According to r²SCAN, the Na_Ca defect in calcium tin oxide (Ca2SnO4) in Pbam, #55 (1 out of 8) has a lattice parameter a of 5.742 Å, a b lattice parameter of 9.747 Å, a length of lattice vector c of 3.263 Å, a ⟨dNN⟩ (dopant site, 7-fold coordination) of 2.509 Å and a volume change per atom of 0.177 %. According to r²SCAN, the S_N defect in Al2InNAs2 in Cm, #8 (1 out of 6) has a lattice parameter a of 12.79 Å, a b lattice parameter of 3.835 Å, a length of lattice vector c of 5.345 Å, a ⟨dNN⟩ (dopant site, 4-fold coordination) of 2.505 Å and a volume change per atom of 3.576 %. According to r2SCAN+D3(BJ), Sn3GeSSe7 in P3m1, #156 has a lattice parameter a of 3.749 Å and a length of lattice vector c of 24.67 Å. According to r²SCAN, the Pt_Rh defect (site 4 of 4) in ScNb2Rh9 intermetallic in P4/mmm, #123 (dopant: Pt, 5.56%) has a lattice parameter a of 3.877 Å, a length of lattice vector c of 11.67 Å, a ⟨dNN⟩ (dopant site, 12-fold coordination) of 2.758 Å and a volume change per atom of 0.346 %. According to HSE, aluminum titanium tantalum oxide (AlTiTaO6) in P42nm, #102 has a lattice parameter a of 4.569 Å, a length of lattice vector c of 8.854 Å, a density of 6.322 g cm⁻³, a mean NN distance of 1.924 Å and a minimum interatomic distance of 1.900 Å. According to GGA-PBEsol, the Bi_Fe defect in sodium iron sulfide (Na6FeS4) in P63mc, #186 (1 out of 4) has a lattice parameter a of 9.000 Å, a length of lattice vector c of 6.876 Å, a ⟨dNN⟩ (dopant site, 4-fold coordination) of 2.635 Å and a volume change per atom of 4.111 %. According to HSE, O substituting for Cl (2-fold site) in MgTl2Cl4 in C2/m (12.5% O) has a lattice parameter a of 12.96 Å, a b lattice parameter of 3.771 Å, a length of lattice vector c of 8.455 Å, a ⟨dNN⟩ (dopant site, 2-fold coordination) of 2.067 Å and a volume change per atom of -3.857 %. At the r²SCAN level, Al3Ga3PAs5 in Pm, #6 shows a lattice parameter a of 6.899 Å, a b lattice parameter of 3.989 Å and a length of lattice vector c of 9.760 Å. According to r²SCAN, the Mn_Ir defect in MoIr2Al intermetallic in P4/mmm, #123 (1 out of 16) has a lattice parameter a of 2.838 Å, a length of lattice vector c of 6.962 Å, a ⟨dNN⟩ (dopant site, 12-fold coordination) of 2.677 Å and a volume change per atom of -0.555 %. At the GGA-PBEsol level, Cu2C3S3 in P-1, #2 shows a lattice parameter a of 3.808 Å, a b lattice parameter of 8.235 Å and a length of lattice vector c of 8.284 Å. At the r²SCAN level, the Cl_O defect (next to 2 Ta) in barium tantalum titanium oxide (Ba3Ta2TiO9) in P-3m1, #164 (1 out of 27) shows a lattice parameter a of 5.788 Å, a length of lattice vector c of 7.119 Å, a ⟨dNN⟩ (dopant site, 2-fold coordination) of 2.408 Å and a volume change per atom of 2.744 %. At the r²SCAN level, gallium aluminum phosphide (Ga5Al2P7) in R3m, #160 shows a lattice parameter a of 3.861 Å and a length of lattice vector c of 66.19 Å. At the r²SCAN level, BaCa2LaNi in P4/mmm shows a lattice parameter a of 5.912 Å and a length of lattice vector c of 5.334 Å. According to r²SCAN, the Zn_Al defect (4-fold site) in Sr2Pt4CuAl3 intermetallic in P-4m2, #115 (1 out of 12) has a lattice parameter a of 4.346 Å, a length of lattice vector c of 10.23 Å, a ⟨dNN⟩ (dopant site, 4-fold coordination) of 2.616 Å and a volume change per atom of -0.051 %. At the r²SCAN level, the Au_Mg defect in Zn5MgSeTe5 in P3m1, #156 (1 out of 4) shows a lattice parameter a of 4.308 Å, a length of lattice vector c of 21.03 Å, a ⟨dNN⟩ (dopant site, 4-fold coordination) of 2.657 Å and a volume change per atom of -0.308 %. At the GGA-PBEsol level, Ti substituting for Mn (site 2 of 4) in Mn4PAs3 in Pm (1 in 16) shows a lattice parameter a of 5.374 Å, a b lattice parameter of 3.288 Å, a length of lattice vector c of 5.963 Å, a ⟨dNN⟩ (dopant site, 10-fold coordination) of 2.594 Å and a volume change per atom of 1.120 %. At the r²SCAN level, the Ga_B defect in CuBC4N4 in P-43m, #215 (1 out of 4) shows a lattice parameter a of 5.486 Å, a ⟨dNN⟩ (dopant site, 4-fold coordination) of 1.943 Å and a volume change per atom of 5.642 %. At the r²SCAN level, Ti3Ni4Si4 in C2/m shows a lattice parameter a of 7.287 Å, a b lattice parameter of 12.11 Å and a length of lattice vector c of 3.705 Å. According to GGA-PBEsol, TaMnNi14 intermetallic in P4/mmm, #123 has a lattice parameter a of 4.980 Å and a length of lattice vector c of 7.003 Å. According to r²SCAN, the Si_Al defect in AlYGeO5 in Pbam, #55 (1 out of 4) has a lattice parameter a of 7.149 Å, a b lattice parameter of 8.411 Å, a length of lattice vector c of 5.622 Å, a ⟨dNN⟩ (dopant site, 6-fold coordination) of 1.802 Å and a volume change per atom of -0.201 %. According to r²SCAN, AlGa2PAs2 in Imm2, #44 has a lattice parameter a of 3.962 Å, a b lattice parameter of 3.964 Å, a length of lattice vector c of 16.76 Å, a density of 4.380 g cm⁻³, a mean NN distance of 2.415 Å and a minimum interatomic distance of 2.385 Å. At the r²SCAN level, lithium silver gallium sulfide (LiAgGa2S4) in I-42m, #121 shows a lattice parameter a of 5.270 Å and a length of lattice vector c of 11.84 Å. At the r²SCAN level, lead cadmium tin selenide (Pb3CdSn2Se6) in P1, #1 shows a lattice parameter a of 4.277 Å, a b lattice parameter of 7.463 Å and a length of lattice vector c of 11.35 Å. At the HSE level, barite-type TlO4Cl shows a lattice parameter a of 9.502 Å, a b lattice parameter of 5.934 Å, a length of lattice vector c of 7.683 Å, a density of 4.659 g cm⁻³, a mean NN distance of 1.707 Å and a minimum interatomic distance of 1.429 Å. In experiments on it, a = 9.304, b = 5.845, c = 7.51 Å (diffraction, on the paper's own axes) and the density is 4.89 g/cm³ (288 to 298 K).